KU2S6 (Immm, #71) by DFT-LDA -> N(E) within ~0.2 eV of E_F 1.399 states/eV per atom, electron spin polarization in an energy window around E_F 87.58 %, largest local magnetic moment (spin contribution) 1.697 μ_B
FeRh2S4 (P-1, #2) by r2SCAN meta-GGA -> volume 16.7 Å^3/atom
InHO (P-1, #2) by HSE06+D3(BJ) -> calculated minimum vertical band gap 1.855 eV
CoAgCu3 (R3m, #160) by EAM (force field) -> B_0 122 GPa
NbS (P4/nmm, #129) by LAK (remark: doubtful: it relaxed to a cell whose proportions differ from the given one's by over 8%) -> volume 17.9 Å^3/atom; vs measured: NbS (P-6m2): volume 15.55 Å³/atom (diffraction)
NaNi2In2 (C2/m, #12) by r2SCAN meta-GGA -> N(E) within ~0.2 eV of E_F 0.540 states/eV per atom, G_H 22.30 GPa, Hill Young's modulus E_H 59.47 GPa, VRH Poisson's ratio 0.333, longitudinal wave speed c_L in a polycrystal 3.790 km s⁻¹, speed of sound (shear waves, polycrystal) 1.896 km s⁻¹
B2 TiPt (Pm-3m) by HSE06 hybrid DFT -> N(E) within ~0.2 eV of E_F 0.884 states/eV per atom, ⟨v_F⟩ 5.425 10⁵ m/s
MnIr2Ge (Fm-3m, #225) by PBEsol+SOC -> net magnetic moment μ 1.17 μB per atom
FePdNi (Amm2, #38) by PET-OMat-S (machine-learned potential) -> volume 12.8 Å^3/atom
Hg3WN4 (I-42m, #121) by vdW-DF3-opt2 -> N(E) within ~0.2 eV of E_F 0.175 states/eV per atom
Zn3Cd5S8 (Pm, #6) by HSE06 hybrid DFT -> volume 23.3 Å^3/atom
Sn5S2SeTe2 (R-3m, #166), under 2 GPa by HSE06 hybrid DFT -> calculated band gap 0.00 eV
Ni5Ag2Sb (I4/mmm) by MACE-MPA-0 (machine-learned potential) -> G_H 54.12 GPa, Hill Young's modulus E_H 143.9 GPa, elastic stiffness constant C11 187.4 GPa, elastic stiffness constant C12 105.8 GPa, elastic stiffness constant C13 123.3 GPa, elastic stiffness constant C33 183.6 GPa
SrSnS3 (Pm-3m, #221), under 12 GPa by r2SCAN+SOC -> N(E) within ~0.2 eV of E_F 0.297 states/eV per atom
AlB3P3As (Cm, #8) by DFT (PBEsol) -> formation energy from the elements -0.12 eV/atom
YAu2SnAl (P4/nmm, #129) by DFT (PBEsol) (remark: doubtful) -> N(E) within ~0.2 eV of E_F 0.292 states/eV per atom
C26H18Se2 (P-1), at 1 GPa by DFT-LDA -> volume 9.2 Å^3/atom; vs measured: C26H18Se2 (P-1) at ambient pressure: volume 11.06 Å³/atom (292 K, diffraction)
RhNi3Ag4 (R3m) by DFT (PBEsol) -> crystallographic density D_x 10.56 g/cm^3, average nearest-neighbor distance ⟨d_NN⟩ 2.601 Å, length of lattice vector a 2.710 Å, lattice constant c 52.69 Å, ⟨d⟩ from the Rh site to its 12 NNs 2.760 Å
C2Cl16Si6 (P-1, #2), under 4.5 GPa by GAM -> average electron effective mass 1.02 m_e
Pb2AlNbO6 (Fm-3m, #225) by r2SCANh -> volume 12.0 Å^3/atom
MnGe4S5 (I4, #79), opposite spins on successive (110) layers by DFT (PBEsol) -> largest local magnetic moment (spin contribution) 4.194 μ_B
Ir3Cd7 (Im-3m) by DFT (PBEsol) -> volume 20.2 Å^3/atom
Zr2Ti3Ge4 (P2_1/c, #14), under 8 GPa by r2SCAN meta-GGA -> length of lattice vector a 6.829 Å, b-axis lattice constant 6.818 Å, lattice constant c 6.666 Å, crystallographic density D_x 7.012 g/cm^3, average nearest-neighbor distance ⟨d_NN⟩ 2.557 Å, shortest Ti–neighbor distance in the first coordination shell 2.499 Å
Bi3SbO2S4 (Cm), at 1.5 GPa by DFT (PBEsol) -> average electron effective mass 0.24 m_e
ZnGaSnAs3 (Imm2, #44) by DFT (PBEsol) -> G_H 33.84 GPa, Hill Young's modulus E_H 86.06 GPa, VRH Poisson's ratio 0.272, longitudinal wave speed c_L in a polycrystal 4.451 km s⁻¹, speed of sound (shear waves, polycrystal) 2.492 km s⁻¹, elastic-constant Debye temperature T_D 285.1 K
wurtzstannite Cu2CdGeS4, +1.6% uniaxial strain parallel to [001] by GLLB-SC -> hole effective mass (harmonic mean over directions) 0.495 m_e
Pt4Mg3Al (I4/mmm) by r2SCAN meta-GGA -> elastic stiffness constant C33 206.9 GPa, elastic stiffness constant C44 87.88 GPa, VRH Poisson's ratio 0.281, longitudinal wave speed c_L in a polycrystal 4.610 km s⁻¹, speed of sound (shear waves, polycrystal) 2.543 km s⁻¹, elastic-constant Debye temperature T_D 341.2 K
CsCl-type RuAl by HISS -> volume 13.0 Å^3/atom; vs measured: volume 13.39 Å³/atom (diffraction)
imiterite (Ag2HgS2) (P2_1/c, #14) by r2SCAN meta-GGA -> volume 20.8 Å^3/atom; vs measured: volume 20.34 Å³/atom (diffraction)
Fe3Ge2 (R-3m, #166), UUD spin structure by DFT-LDA -> calculated band gap 0.00 eV
CoPt3 (Pm-3m), +1.5% uniaxial strain along [110], other dimensions held by MEAM (force field) -> strain energy 3.444 meV per atom, axial stress under uniaxial loading (tensile positive) 4.986 GPa
C18H8N4S2 (C2/m, #12) by rVV10 -> average electron effective mass 1.96 m_e